Simulation summary

Compound	Space group	Case	Method	Remark	Average volume per atom [Å³ per atom]	lab value
tetragonal Cd2 S1 Se1	P4̄m2, No. 115	-	PET-MAD-S 1.6 (machine-learned potential)	-	27.0	-
cubic LaAlO₃	-	-4.5% uniaxial strain along [111]	LDA	-	10.2	unstrained LaAlO3 (Pm-3m): volume = 11.08 Å³/atom (diffraction)
monoclinic Be1 Cd2 Hg1 Se4	Pm, No. 6	-	revPBE	-	27.2	-
Zn2SSe	P-4m2	-	PBE	-	21.8	-
B2 IrAl	Pm-3m	at 7.5 GPa	r²SCAN	-	13.1	-
rhombohedral Bi2 S3	R3̄m, No. 166	-	r2SCAN+D4	-	26.3	Bi2 S3 (Pnma): volume = 25.35 Å³/atom (diffraction)
Sr6CN2Te	P4/mmm	at 6 GPa	PBEsol	-	22.9	-
orthorhombic Co1 Fe4	Fmmm, No. 69	-2% uniaxial strain along [010]	MACE-MPA-0 (machine-learned potential)	-	11.7	-
orthorhombic As3 Ga1 P1 Sb3	Pmm2, No. 25	-	LDA	-	23.2	-
monoclinic Al1 As2 Ga1	Cc, No. 9	-	PET-OMAD-S (machine-learned potential)	-	22.8	-
ScNbSi2	Amm2	-	PET-OMat-S (machine-learned potential)	-	17.0	-
monoclinic Co2 Ni1 Pt3	C2/m, No. 12	-0.5% biaxial strain in the (001) plane	PET-OMat-S (machine-learned potential)	-	13.5	-
hexagonal S2 Se1 Ti3	P6̄m2, No. 187	-	PBEsol	-	15.0	-
monoclinic Ge1 N4 Sn2	P2₁/m, No. 11	+2% uniaxial strain along [001]	PBEsol	-	15.2	-
rock-salt HfC	Fm-3m	-	SCAN	-	12.3	-
monoclinic Ge1 Mg1 O3	Cm, No. 8	-	rigid-ion Morse (force field)	-	10.9	Ge1 Mg1 O3 (C2/c): volume = 10.88 Å³/atom (293 K, diffraction)
Ga3AlP2As2	Pm	-0.8% biaxial strain in the (001) plane	PBE	-	22.0	-
rock-salt CoO	Fm3̄m, No. 225	-	MACE-MPA-0 (machine-learned potential)	not the ground state	10.2	volume = 9.71 Å³/atom (diffraction)
trigonal Al1 Ga1 In1 P3	P3m1, No. 156	-	PBEsol+D3	-	21.8	-
rhombohedral As1 K1 O1 Si1	R3m, No. 160	-	PBEsol	-	31.6	-
tetragonal Al1 In1 Sb2	P4̄m2, No. 115	at 4 GPa	LDA	-	28.7	-
hexagonal ZnIn₂S₄	P6₃mc, No. 186	-2% uniaxial strain along [1-100]	PBE+D3(BJ)	-	22.5	unstrained ZnIn2S4 (P63mc): volume = 22.63 Å³/atom (diffraction)
tetragonal Hf1 N3 W2	I4/mmm, No. 139	-	PBEsol	-	10.4	-
WTiC2	P3m1	-	PBE	-	12.5	-